Simulation summary

IrRhZnGa (F-43m), -3% biaxial strain in the (110) plane
functional: HSE
volume: 13.0 A^3/atom

InAl2PAs2 (I-4m2)
functional: PET-OMat-S (machine-learned potential)
bulk modulus B0: 64 GPa

brownmillerite Sr2In2O5 (Ima2), +1.6% uniaxial strain along [100]
functional: PET-MAD-S 1.6 (machine-learned potential)
volume: 15.7 A^3/atom
experiment: unstrained Sr2In2O5 (Ima2): volume = 15.46 Å³/atom (diffraction)

cubic Sr3BaO4 (Pm-3m, #221)
functional: HISS
calculated lowest direct bandgap: 4.566 eV

trigonal Zn2Cd2LaBa (P-3m1, #164), at the lattice parameters of BaLaAu2Zn2
functional: r2SCAN+SOC
DOS within ~0.2 eV of EF: 1.036 states/eV per atom

tetragonal Zn4Se2STe (I-42m, #121)
functional: GGA-PBEsol
polycrystalline transverse sound velocity: 2.335 km/s
Debye temperature (elastic): 274.1 K

monoclinic Bi3Al2Ga3Sb2 (C2, #5)
functional: CAM-B3LYP
volume: 30.4 A^3/atom

tetragonal Ag3Ti5 (P-4m2, #115)
functional: HSE
calculated Eg: 0.00 eV

monoclinic Cu2IrCo3Ba2 (Pm, #6)
functional: SevenNet-l3i5 (machine-learned potential)
bulk modulus B0: 74 GPa

Cd3Hg2SSe4 (R3m)
functional: SevenNet-l3i5 (machine-learned potential)
bulk modulus B0: 46 GPa

tetragonal RuCaO4 (I41/a, #88), biaxially strained by -0.5% in the (001) plane
functional: HSE
lattice constant a: 5.179 Å
cell parameter along the c axis: 11.63 Å
density ρ: 4.369 g/cc
average nearest-neighbor distance ⟨dNN⟩: 1.873 Å
minimum distance from O to its nearest neighbors: 1.759 Å
largest O–ligand distance in the first coordination shell: 1.759 Å

tetragonal InSrRb2 (P4/mmm, #123)
functional: GGA-PBEsol
remark: without LO-TO splitting
highest-frequency Γ mode without LO–TO splitting: 78 1/cm

trigonal RhK2O2F (P-3m1, #164)
functional: HSE
calculated lowest direct bandgap: 3.701 eV

B19 IrW (Pmma, #51), biaxially strained by -0.75% in the (010) plane
functional: LDA
DOS within ~0.2 eV of EF: 0.609 states/eV per atom
mean Fermi speed: 5.897 10⁵ m/s

orthorhombic CuPtPTe2 (Cmc21, #36)
functional: r²SCAN
calculated Eg: 0.00 eV

TiPd2Cu (I4/mmm), on the lattice of HfPd2Cu
functional: GGA-PBEsol
phonon-limited basal-plane resistivity at 300 K: 17.47 μΩ·cm
ρc (phonon-limited, 300 K): 11.57 μΩ·cm
e-ph coupling constant: 0.191
electronic MFP λe (T = 300 K): 9.488 nm